First-principles data

LiCdPTe4 in I-4, uniaxial [110] strain of -1.6% by r2SCAN meta-GGA (remark: without LO-TO splitting) → highest Γ-point phonon frequency 354 cm⁻¹
Ta2CrCo in Fm-3m by DFT-LDA (remark: without LO-TO splitting) → highest Γ-point phonon frequency 270 cm⁻¹
Ta3Ru2In3 in P-62m by PET-MAD-S 1.6 (machine-learned potential) (remark: without LO-TO splitting) → highest Γ-point phonon frequency 198 cm⁻¹
Ga2AlPSb2 in P3m1, biaxial ε_∥ = -2%, (10-10) plane by DFT (PBEsol) (remark: without LO-TO splitting) → highest Γ-point phonon frequency 356 cm⁻¹
TaNi5 in Cmmm by HISS (remark: without LO-TO splitting) → highest Γ-point phonon frequency 274 cm⁻¹
Mg2HgZn2Te5 in R3m, at a pressure of 0.5 GPa by DFT (PBEsol) (remark: without LO-TO splitting) → highest Γ-point phonon frequency 285 cm⁻¹
1T-HfS2 in P-3m1, +1.5% biaxial strain in the (0001) plane by r²SCAN+D3(BJ) (remark: without LO-TO splitting) → highest Γ-point phonon frequency 330 cm⁻¹ [expt.: unstrained HfS2 (P-3m1): highest zone-centre phonon 336 cm⁻¹ (single crystal, Raman scattering)]
CaAgSn3 in I4mm by PET-OMat-S (machine-learned potential) (remark: without LO-TO splitting) → highest Γ-point phonon frequency 178 cm⁻¹
BaMgZrSe4 in P4/nbm, biaxial ε_∥ = +0.8%, (001) plane by DFT (PBEsol) (remark: without LO-TO splitting) → highest Γ-point phonon frequency 333 cm⁻¹
B2Cl3I3 in Pm, at 4.5 GPa by PET-OMat-S+D3(BJ) (machine-learned potential) (remark: without LO-TO splitting) → highest Γ-point phonon frequency 910 cm⁻¹
AgNaSn2F6 in R3 by HSE06 hybrid DFT (remark: without LO-TO splitting) → highest Γ-point phonon frequency 462 cm⁻¹
TiMoSi in P4/nmm by HISS (remark: without LO-TO splitting) → highest Γ-point phonon frequency 427 cm⁻¹
CaCdSi2N4 in I-4 by SevenNet-0 (machine-learned potential) (remark: without LO-TO splitting) → highest Γ-point phonon frequency 847 cm⁻¹
ScPdGa in P-6m2 by DFT (PBEsol) (remark: without LO-TO splitting) → highest Γ-point phonon frequency 233 cm⁻¹
ZrMoZn4 in F-43m, biaxial ε_∥ = +1%, (111) plane by PET-OMat-S (machine-learned potential) (remark: without LO-TO splitting) → highest Γ-point phonon frequency 305 cm⁻¹
Hg5Zn2Te7 in I-4m2 by DFT (PBEsol) (remark: without LO-TO splitting) → highest Γ-point phonon frequency 174 cm⁻¹
Hf2TiS6 in P-3m1 by r²SCAN+D3(BJ) (remark: without LO-TO splitting) → highest Γ-point phonon frequency 356 cm⁻¹
Cs3RbAu2P2 in Pm by r2SCAN meta-GGA (remark: without LO-TO splitting) → highest Γ-point phonon frequency 295 cm⁻¹
BaTeWO6 in P3 by r2SCAN meta-GGA (remark: without LO-TO splitting) → highest Γ-point phonon frequency 926 cm⁻¹
Au3Ag2In in P-6m2, +2.25% [11-20]/[0001] shear strain by DFT (PBEsol) (remark: without LO-TO splitting) → highest Γ-point phonon frequency 168 cm⁻¹
Li4BaSb2 in R-3m by SevenNet-0+D3(BJ) (machine-learned potential) (remark: without LO-TO splitting) → highest Γ-point phonon frequency 346 cm⁻¹
LiNbO3-type ZnSnO3 in R3c, +2% biaxial strain in the (11-20) plane by r2SCAN meta-GGA (remark: without LO-TO splitting) → highest Γ-point phonon frequency 680 cm⁻¹
ZrTe2S6 in C2/m, -3% biaxial strain in the (001) plane, other dimensions held by rVV10 (remark: without LO-TO splitting) → highest Γ-point phonon frequency 307 cm⁻¹
CaScCu2Al2 in P-3m1 by DFT (PBEsol) (remark: without LO-TO splitting) → highest Γ-point phonon frequency 322 cm⁻¹
LiScNiSi in F-43m, biaxial ε_∥ = -1.2%, (001) plane by BLYP (remark: doubtful: the differences between the cells may be largely numerical noise or rounding; without LO-TO splitting) → highest Γ-point phonon frequency 429 cm⁻¹
IrNi in Pmmn by DFT (PBEsol) (remark: without LO-TO splitting) → highest Γ-point phonon frequency 262 cm⁻¹
Ag3H2F in I4/mmm by SevenNet-0 (machine-learned potential) (remark: without LO-TO splitting) → highest Γ-point phonon frequency 1422 cm⁻¹
SnGe4C in I-4m2 by PET-OMat-S (machine-learned potential) (remark: without LO-TO splitting) → highest Γ-point phonon frequency 459 cm⁻¹
Be2SnSiAs4 in I-4, +1.6% biaxial (110) strain at constant perpendicular cell length by DFT (PBEsol) (remark: without LO-TO splitting) → highest Γ-point phonon frequency 532 cm⁻¹
Pb2SSe in I-42d by PET-OMat-S (machine-learned potential) (remark: without LO-TO splitting) → highest Γ-point phonon frequency 186 cm⁻¹
AuAsSe in Cm by rVV10 (remark: without LO-TO splitting) → highest Γ-point phonon frequency 195 cm⁻¹
In2Al2SbAs3 in P-4m2, +1.5% axial strain along [001] at fixed cross-section by HSE06 hybrid DFT (remark: without LO-TO splitting) → highest Γ-point phonon frequency 355 cm⁻¹